S1 Se1 Te2 V2 [P3m1, No. 156] / HISS / net moment: 0.48 μB/atom
Co1 Mn1 O3 [R3, No. 146], fixed CoNbO3 cell / HSE / net moment: 0.60 μB/atom; vs lab value: unstrained Co1 Mn1 O3 (ilmenite, R-3): saturation moment per atom 0.14 μB (approximate, per formula unit)
Ru1 Ti2 [P-3m1, No. 164] / SCAN / net moment: 0.43 μB/atom
Cr1 Mg1 O2 [P4/mmm, No. 123] / LDA+SOC (remark: not the ground state) / net moment: 0.91 μB/atom
Cr1 F6 Mg1 [R-3, No. 148] / PBEsol+SOC / net moment: 0.25 μB/atom
Br5 Cl1 Rb2 V2 [Amm2, No. 38] / HSE (remark: not the ground state) / net moment: 0.60 μB/atom
Au1 Ti1 Zn1 [P4mm, No. 99] / HISS / net moment: 0.38 μB/atom
CdI2-type VI2 [P-3m1] / PBEsol+SOC / net moment: 1.00 μB/atom
Cr2 Ni1 Pt5 [I4/mmm, No. 139] / GGA-PBEsol / net moment: 0.63 μB/atom
VCrNbC3 [C2] / HSE / net moment: 0.38 μB/atom
Hg2CuTi-type Ti2CoGa / DFT-LDA / net moment: 0.48 μB/atom
Ti3RhMn2 [P4/mmm] / MGGAC / net moment: 0.09 μB/atom
Co1 Fe2 Pd3 [P2/m, No. 10] / r²SCAN / net moment: 1.59 μB/atom
B20 MnSi [P213] / AM05+SOC / net moment: 0.49 μB/atom; vs lab value: saturation moment per atom 0.2 μB (magnetization measurement)
Co2 Ga1 Ru1 [Fm-3m, No. 225], fixed FeCo2Ga cell / HSE / net moment: 1.26 μB/atom
MgPt2Ni [C2/m] / rev-vdW-DF2 / net moment: 0.14 μB/atom
CoAl [P6/mmm] / GGA-PBEsol / net moment: 0.28 μB/atom
Ni5 Pt1 [P-6m2, No. 187], (0001)-plane biaxial strain: +1.5%, cell clamped out of plane / MS-B86bl (remark: doubtful: the cell isn't fully relaxed) / net moment: 0.72 μB/atom
Au1 Cr1 Se4 [P2/m, No. 10] / GAM / net moment: 0.00 μB/atom
Cs2 F5 Mo1 [P4/mmm, No. 123] / PBEsol+SOC (remark: not the ground state) / net moment: 0.37 μB/atom
ScMnFe4 [F-43m] / LDA+SOC / net moment: 1.65 μB/atom
Heusler TiCo2Al [Fm-3m, No. 225] / TASK (remark: doubtful) / net moment: 0.25 μB/atom; vs lab value: saturation moment per atom 0.185 μB
PrOF [P4/nmm] / r²SCAN / net moment: 0.67 μB/atom
CsCl-type RhMn, fixed RhGa cell / DFT-LDA / net moment: 2.00 μB/atom